Simulation summary

BLYP+D3 predicts that rhombohedral SiP (silicon monophosphide) (space group R-3m) has a volume of 22.0 Å³ per atom. In the lab, SiP (Cmc21) shows a volume of 20.64 Å³/atom (293 K, diffraction).

GGA-PBEsol predicts that hexagonal Fe6BSi2 (space group P-62m) has a volume of 10.4 Å³ per atom.

GGA-PBEsol predicts that orthorhombic PdAu (space group Pmma) has a volume of 15.8 Å³ per atom.

MS-B86bl predicts that orthorhombic AgAl5 (space group Pmmm) has a volume of 16.6 Å³ per atom.

r²SCAN predicts that Te2SeSO8 (space group Cm) has a volume of 15.4 Å³ per atom.

AM05 predicts that orthorhombic SrCuAl3 (space group Fmm2) has a volume of 19.9 Å³ per atom.

MACE-MPA-0 (machine-learned potential) predicts that chalcopyrite AgGaS2 (space group I-42d) (-1.5% biaxial strain in the (001) plane) has a volume of 22.0 Å³ per atom. As measured, unstrained AgGaS2 (I-42d) has a volume of 21.15 Å³/atom (diffraction).

HSE predicts that monoclinic KCl2 (space group C2/m) has a volume of 33.8 Å³ per atom.

HSE gives CuSnF6 (space group P-1) (-1.5% uniaxial strain along [010]) a volume of 14.2 Å³ per atom. Experimentally, unstrained CuSnF6 (P-1) has a volume of 13.44 Å³/atom (diffraction).

r²SCAN+D3(BJ) predicts that TaMoS3Te (space group P3m1) (-1% biaxial strain in the (0001) plane) has a volume of 20.0 Å³ per atom.

r²SCAN gives Y4Zr2C5N (space group Cm) a volume of 14.9 Å³ per atom.

r²SCAN gives w-boron monoarsenide ([0001] axis strained uniaxially by -3%) a volume of 13.3 Å³ per atom. When unstrained BAs (F-43m) is measured, the volume is 13.63 Å³/atom (diffraction).

HSE predicts that ZrSiO4 (space group F-43m) has a volume of 23.2 Å³ per atom. Experiment gives ZrSiO4 (I41/amd) a volume of 10.97 Å³/atom (diffraction).

DFT-LDA gives cubic LiPbSb (space group F-43m) a volume of 29.6 Å³ per atom.

PET-OMAD-S (machine-learned potential) gives cubic IrPtSi (space group F-43m) a volume of 14.7 Å³ per atom.

PET-OMat-S (machine-learned potential) predicts that orthorhombic TiNb2Mo3 (space group Cmmm) has a volume of 16.6 Å³ per atom.

GGA-PBEsol gives monoclinic NaO3 (sodium ozonide) (space group P21) (external pressure of 10 GPa) (remark: doubtful: the cells may differ in a second way, such as a distortion that only some of them made, so their differences needn't come from the stated change) a volume of 9.9 Å³ per atom. Measurements on NaO3 (Imm2) at ambient pressure find a volume of 13.33 Å³/atom (diffraction).

optB88-vdW predicts that tetragonal Ta4Nb3 (space group I4/mmm) has a volume of 18.1 Å³ per atom.

BEEF-vdW gives monoclinic LiVO3 (lithium metavanadate) (space group Cm) a volume of 15.7 Å³ per atom.

PET-MAD-S 1.6+D3(BJ) (machine-learned potential) gives MgZn4SeTe4 (space group Imm2) a volume of 27.7 Å³ per atom.

PET-OMat-S (machine-learned potential) gives cubic BaZrRhAl (space group F-43m) a volume of 21.5 Å³ per atom.

PET-MAD-S 1.6 (machine-learned potential) gives Cd6Te5Se (space group P31m) a volume of 34.1 Å³ per atom.

PET-MAD-S 1.6+D3(BJ) (machine-learned potential) predicts that tetragonal AlN (aluminium nitride) (space group P42/mnm) (+2% isotropic strain within the (110) plane) has a volume of 11.0 Å³ per atom. As measured, unstrained AlN (P63mc) has a volume of 10.43 Å³/atom (diffraction).

PET-MAD-S 1.6 (machine-learned potential) gives RbHPo (space group Amm2) a volume of 34.0 Å³ per atom.

SevenNet-0 (machine-learned potential) gives orthorhombic LaReSi2 (space group Cmcm) a volume of 19.7 Å³ per atom.

r²SCAN+rVV10+SOC predicts that tetragonal Y2IrIn (space group P4/mmm) has a volume of 23.1 Å³ per atom.

DFT-LDA predicts that Mo2N (space group R-3m) (at 4 GPa) has a volume of 11.4 Å³ per atom. Experiment gives Mo2N (I41/amd) at ambient pressure a volume of 11.76 Å³/atom (diffraction).

r²SCAN predicts that YPt5 (space group F-43m) has a volume of 17.4 Å³ per atom.

r²SCAN gives CaCuAl (space group P-62m) a volume of 19.8 Å³ per atom.

vdW-DF2 predicts that rhombohedral Ba2OsBiO6 (space group R-3) (external pressure of 6 GPa) (remark: not the ground state) has a volume of 16.1 Å³ per atom.

r²SCAN gives hexagonal Ti2In (space group P63/mmc) a volume of 18.4 Å³ per atom.

DFT-LDA predicts that rhombohedral Ge3S5Se (space group R3) has a volume of 19.3 Å³ per atom.